Task: estimate the r2SCAN+rVV10 result for Sr₂FeO₃F (I4mm).
Answer: maximum local spin moment 3.773 μB

Q: What does LDA give for breathing pyrochlore CuGaCr₄S₈ (remark: not the ground state; doubtful: the moment doesn't fit the electron count, so bands are partly filled on this k-mesh)?
A: The maximum local spin moment is 3.178 μB.
Measurements on it find an ordered moment of 2.47 μB (for Cr, 2 K, powder neutron diffraction).

Q: What does PBEsol give for the (110) surface plane of elpasolite K₂NaCrF₆ (5.8 Å thick film)?
A: The maximum local spin moment is 2.446 μB.

Task: estimate the HSE06 result for SrRuNiO₆ (strontium ruthenium nickel oxide) (P312).
Answer: maximum local spin moment 1.280 μB

Q: What does PBEsol+U give for Rb₂MnF₅ (rubidium manganese fluoride) (P4/mmm)?
A: The maximum local spin moment is 3.678 μB.
In the lab, Rb2MnF5 (P4/mmm) shows an ordered moment of 3.3 μB (for Mn, neutron powder diffraction).

Q: What does HSEsol give for BaMoWO₆ (barium molybdenum tungsten oxide) (P312)?
A: The maximum local spin moment is 1.608 μB.

Q: What does HSE06 give for UBiTe (uranium bismuth telluride) (P4/nmm)?
A: The maximum local spin moment is 2.720 μB.

Task: estimate the PBEsol+U result for MnGa2Se4 (I-4).
Answer: maximum local spin moment 4.525 μB
When MnGa2Se4 (I-4) is measured, the ordered moment is 4.8 μB (for Mn, neutron powder diffraction at 4.2 and 3 K).

Task: estimate the vdW-DF-C09 result for the (100) surface of Cs2NiBr5 (I4mm) (11.3 Å film).
Answer: maximum local spin moment 0.686 μB

Q: What does r2SCAN+rVV10 give for the (100) surface plane of VBiO₃ (vanadium bismuth oxide) (Pnma) (5.6 Å thick film)?
A: The maximum local spin moment is 1.168 μB.

Task: estimate the HSE06 result for LaBiFe₂O₆ (lanthanum bismuth iron oxide) (R32).
Answer: maximum local spin moment 4.248 μB

Task: estimate the r²SCAN result for the (110) surface of MnBiO4 (I41/amd) (7.7 Å film).
Answer: maximum local spin moment 2.250 μB

Q: What does r²SCAN give for the (100) surface plane of Ba₂UCuO₆ (barium uranium copper oxide) (I4/m) (8.5 Å thick film) (remark: doubtful: the result may have an error that comes from the set-up or the analysis)?
A: The maximum local spin moment is 0.621 μB.

Q: What does DD-PBE0 give for W substituting for Ti in pyrochlore Lu2Ti2O7 (Fd-3m) (1 in 8) (remark: doubtful: differences from other cells or methods may come from unequal k-meshes, smearings or other settings)?
A: The maximum local spin moment is 0.943 μB.

Task: estimate the HISS result for the (11-20) surface of Mg2NiO3 (P-3m1) (7.5 Å film).
Answer: maximum local spin moment 1.764 μB

Task: estimate the mBEEF result for KCeSiS4 (P21).
Answer: maximum local spin moment 0.961 μB

Task: estimate the r²SCAN result for a 2D sheet of VSe₂ (vanadium(IV) selenide).
Answer: maximum local spin moment 1.096 μB

Q: What does r²SCAN give for the (001) surface plane of NiVO₄ (nickel vanadium oxide) (C2/m) (6.0 Å thick film)?
A: The maximum local spin moment is 0.940 μB.

Task: estimate the PBEsol result for the (001) surface plane of Gd₂SCl₄ (C2/c) (10.3 Å thick film).
Answer: maximum local spin moment 6.921 μB

Task: estimate the PBEsol result for MoGaO₄ (molybdenum gallium oxide) (I4₁/a) (remark: doubtful: two programs disagree under PBEsol).
Answer: maximum local spin moment 0.869 μB

Q: What does SCAN+rVV10 give for the (100) surface plane of CrAsTe (Pca2₁) (12.6 Å thick film)?
A: The maximum local spin moment is 3.340 μB.

Task: estimate the LDA result for a neutral Ge vacancy (site 1 of 2) in ScGe2TaO8 (I-4m2) (24-atom cell) (remark: doubtful: differences from other cells or methods may come from unequal k-meshes, smearings or other settings).
Answer: maximum local spin moment 0.480 μB

Task: estimate the r2SCAN+rVV10 result for MnGa₂O₄ (manganese gallium oxide) (I4̄).
Answer: maximum local spin moment 4.229 μB
Experiment gives MnGa2O4 (spinel, Fd-3m) an ordered moment of 3.6 μB (for Mn, Mn2+ on tetrahedral A sites, neutron diffraction).

Task: estimate the r²SCAN result for a (010)-oriented film of Fe₂PVO₇ (approximately 8 Å in thickness, {11-20}-oriented with respect to the parent hexagonal axes).
Answer: maximum local spin moment 3.641 μB

Q: What does RS-DDH give for SrMnF₆ (strontium manganese fluoride) (R3̄m)?
A: The maximum local spin moment is 2.689 μB.

Task: estimate the r²SCAN result for a neutral Cu antisite on the Fe site (Cu_Fe) in FeCuO₃ (iron copper oxide) (R3̄) (supercell of 40 atoms) (remark: not the ground state).
Answer: maximum local spin moment 1.967 μB

Q: What does r²SCAN give for Cd4FeOTe2Se2 (C2)?
A: The maximum local spin moment is 3.405 μB and the enthalpy of mixing ΔH_mix from the I4̄ end members Cd₄FeOSe₄ and Cd₄FeOTe₄ is 7.609 meV/atom.

Q: What does N12-SX give for the (100) surface plane of CdNiF₄ (cadmium nickel fluoride) (Cmmm) (10.4 Å thick film)?
A: The maximum local spin moment is 1.798 μB.

Task: estimate the PBEsol result for intermetallic FeIr₄ZnGa₂ (P4/mmm).
Answer: maximum local spin moment 3.186 μB

Q: What does HSE06+D3(BJ) give for DySI (Pmmn) (remark: not the ground state)?
A: The maximum local spin moment is 4.996 μB.

Q: What does PBEsol give for Cs₃RbRhO₄ (cesium rubidium rhodium oxide) (Cm)?
A: The maximum local spin moment is 1.525 μB, the median optical transition energy is 5.382 eV and the enthalpy of mixing ΔH_mix from the C2/m end members Cs₄RhO₄ and Rb₄RhO₄ is 0.963 meV/atom.

Q: What does HSE06 give for the (010) surface of Mn2TiS4 (C2/m) (8.2 Å film) (remark: doubtful: the result may owe much to the strain of another method's geometry)?
A: The maximum local spin moment is 4.112 μB.